{"compound": "pyrochlore lanthanum dititanate", "space_group": "Fd-3m", "method": "PET-OMat-S (machine-learned potential)", "volume [Å³ per atom]": 13, "lab value": "La2Ti2O7 (P21): volume = 12.65 Å³/atom (diffraction)"}
{"compound": "La3ScAg4", "space_group": "Im-3m", "method": "PET-OMat-S (machine-learned potential)", "heat of formation [eV per atom]": -0.2}
{"compound": "titanium", "space_group": "Im-3m", "method": "PBE", "remark": "doubtful: the cell is unstable against strain in DFT", "C11 [GPa]": 95.32, "C12 [GPa]": 114.9, "C44 [GPa]": 39.03}
{"compound": "Au5Sb", "space_group": "R32", "method": "PW91", "volume [Å³ per atom]": 19}
{"compound": "ZrSe2", "space_group": "P-3m1", "system": "on the lattice of PtSe2", "method": "LDA", "lowest Γ-point phonon frequency excluding acoustic modes (imaginary reported as negative) [cm-1]": 189.3}
{"compound": "SiC7", "space_group": "P-43m", "system": "+1.6% biaxial strain in the (001) plane", "method": "GW (G₀W₀@PBE)", "computed direct gap Eg,dir [eV]": 3.610}
{"compound": "MgCdW2O6", "space_group": "Pmn21", "system": "(010) in-plane biaxial strain of -3.6%", "method": "PBEsol", "remark": "doubtful", "energy difference ΔE with respect to the unstrained lattice [meV atom⁻¹]": 25.95}
{"compound": "HfSnPtSe6", "space_group": "P3m1", "system": "-1% uniaxial deformation along [1-100]", "method": "PBE+D3(BJ)", "computed band gap [eV]": 0.0}
{"compound": "MgNiZn", "space_group": "Imma", "system": "at 6 GPa", "method": "LDA", "volume [Å³ per atom]": 13}
{"compound": "Ga3P2Sb", "space_group": "Imm2", "method": "PBE", "volume [Å³ per atom]": 24}
{"compound": "CsKO", "space_group": "F-43m", "method": "PBE", "electron band mass [m_0]": 0.36}
{"compound": "MgB2TiO6", "space_group": "R-3", "method": "LDA", "computed direct gap Eg,dir [eV]": 3.027}